DFT results

Q: What does r2SCAN+rVV10 give for lead(IV) chloride in C2/c?
A: The volume is 29.5 Å³/atom.
Experimentally, it has a volume of 30.40 Å³/atom (150 K, diffraction).

Q: What does r2SCAN+rVV10 give for BaAuBi2 in Cmcm?
A: The electrons per atom (filled shells, Ba 5p) is 6.0, the band centre from the Fermi level (filled shells, Ba 5p) is -14.21 eV, the electrons per atom (filled shells, Au 5d) is 9.7, the band centre from the Fermi level (filled shells, Au 5d) is -4.78 eV, the electrons per atom (filled shells, Bi 6s) is 1.9 and the band centre from the Fermi level (filled shells, Bi 6s) is -11.06 eV.

Task: estimate the r2SCAN+rVV10 result for C₈H₁₀Ag₂N₆O₄S in C2/c.
Answer: field gradient Vzz (Ag) -10.3 ×10²¹ V/m², field gradient's asymmetry (Ag) 0.73, field gradient Vzz (S) -0.40 ×10²¹ V/m², field gradient's asymmetry (S) 0.36, quadrupole coupling size (S) 0.664 MHz and highest NQR line (S) 0.339 MHz

Q: What does DFT-r2SCAN give for MnIr₆Al₅ in Cmmm?
A: The mean Bader basin volume (Mn) is 9.1 Å³, the mean Bader basin volume (Ir) is 22.0 Å³ and the mean Bader basin volume (Al) is 4.2 Å³.